First-principles data

Calculations on RbH2PO4 (space group P21/m) with HSE06@PBE yield a calculated min. direct gap of 6.918 eV.

With PBEsol, we obtain for MgCaAsI (space group Pmm2) (+3% biaxial strain in the (001) plane, other dimensions held) a calculated min. direct gap of 1.226 eV.

Calculations on ZnAl2Se4 (space group I-4) with HSE06@PBE yield a calculated min. direct gap of 3.033 eV. Experiment gives it a band gap of 3.52 eV (13 K, optical energy gap).

Calculations on SnSi2O6 (space group C2) with r²SCAN+D3(BJ) yield a calculated min. direct gap of 3.996 eV.

With PBE, we obtain for Pb2TiSnO6 (space group I4mm) (-1.5% biaxial strain in the (001) plane) a calculated min. direct gap of 2.589 eV.

With r2SCAN, we obtain for ordered Hf0.25Zr0.75O2 (space group Pmmm) (at 6 GPa) a calculated min. direct gap of 3.968 eV.

With GW (G0W0 from PBE), we obtain for Al2O3 (space group R3m) a calculated min. direct gap of 6.593 eV. Experiment gives Al2O3 (α, corundum, R-3c) a band gap of 8.75 eV.

Calculations on ordered MgSn0.5Si0.5O3 (space group R3) (+3% uniaxial strain along [0001]) with HSE06@PBE yield a calculated min. direct gap of 5.332 eV.

With PBE, we obtain for AlP (space group F-43m) (on the lattice of AlAs) a calculated min. direct gap of 2.071 eV. Experiment gives unstrained AlP (F-43m) a smallest direct gap of 3.62 eV.

Calculations on anatase TiO2 (space group I41/amd) with GFN1-xTB (tight binding) yield a calculated min. direct gap of 1.776 eV. Experiment gives it a smallest direct gap of 3.5 eV (anatase).

With r²SCAN+D4, we obtain for rock-salt LiF a calculated min. direct gap of 10.69 eV. When it is measured, the band gap is 13.6 eV (NaCl structure).

With PBE0@PBE, we obtain for MgZn3SSe3 (space group Pm) (+2% biaxial strain in the (001) plane, other dimensions held) a calculated min. direct gap of 3.203 eV.

Calculations on Al2SbAs (space group P-4m2) with PBE yield a calculated min. direct gap of 0.713 eV.

Calculations on ordered Mg0.25Cd0.75Se (space group Amm2) (+1.5% uniaxial strain along [100]) with HSE06@PBE yield a calculated min. direct gap of 1.642 eV.

With revPBE+D3(BJ), we obtain for AlAgSeTe (space group Cc) (-1.2% biaxial strain in the (001) plane) a calculated min. direct gap of 1.124 eV.

Calculations on TiSiO4 (space group Cmmm) (on the lattice of SnSiO4) with PBE yield a calculated min. direct gap of 0.880 eV.

With WC, we obtain for GaLaSrO4 (space group I4mm) (+2% uniaxial strain along [110]) a calculated min. direct gap of 3.487 eV.

Calculations on diamond-structure Si (at 1.5 GPa) with PBE yield a calculated min. direct gap of 2.572 eV. When Si (Fd-3m) at ambient pressure is measured, the smallest direct gap is 3.4 eV (300 K).

With HSE06@PBE, we obtain for HgAlInS2Se2 (space group C2) a calculated min. direct gap of 2.073 eV.

With r2SCAN, we obtain for InAl2NP2 (space group I-4m2) a calculated min. direct gap of 0.651 eV.

With PBEsol, we obtain for NbNO (space group I41md) a calculated min. direct gap of 1.423 eV. Experimentally, NbNO (P21/c) has a band gap of 2.1 eV (film).

Calculations on ordered In0.5Al0.5N (space group P3m1) (+3.6% shear strain between [1-100] and [0001]) with r2SCAN yield a calculated min. direct gap of 0.562 eV. Experimentally, In0.5Al0.5N (alloy, wurtzite, P63mc) has an optical gap of 2.56 eV (film, sputtered on sapphire, degenerate n-type 10^20-10^21 cm-3, Burstein-Moss shifted).

Calculations on CoVSi (space group F-43m) with GW (G0W0 from PBEsol) yield a calculated min. direct gap of 1.712 eV.

With PBE0@PBE, we obtain for Nb2Pb4O9 (space group P-3m1) (at 2 GPa) a calculated min. direct gap of 4.332 eV.

With PBE, we obtain for PbSnSi2O8 (space group Pmmm) a calculated min. direct gap of 0.883 eV.

Calculations on CdZn2Se3 (space group P3m1) (P3m1 order with 33% unlike pairs) with PBEsol yield a calculated min. direct gap of 0.850 eV.

Calculations on Zn5CdS6 (space group P3m1) with PBE yield a calculated min. direct gap of 1.535 eV.

Calculations on ordered GaP0.5Sb0.5 (space group P-4m2) with GW (G0W0 from PBE) yield a calculated min. direct gap of 0.743 eV.

With PBEsol, we obtain for CaCdMg2Se4 (space group Cm) (+1% biaxial strain in the (001) plane) a calculated min. direct gap of 1.874 eV.

With r²SCANh, we obtain for ordered CdS0.4Se0.4Te0.2 (space group I-4m2) (-4.5% uniaxial strain along [001], other dimensions held) a calculated min. direct gap of 1.704 eV.

With HSE06@PBE, we obtain for ordered PbHf0.5Zr0.5O3 (space group P4/mmm) a calculated min. direct gap of 3.513 eV.

With r²SCAN+rVV10, we obtain for ordered KTa0.5Nb0.5O3 (space group P4/mmm) a calculated min. direct gap of 2.301 eV.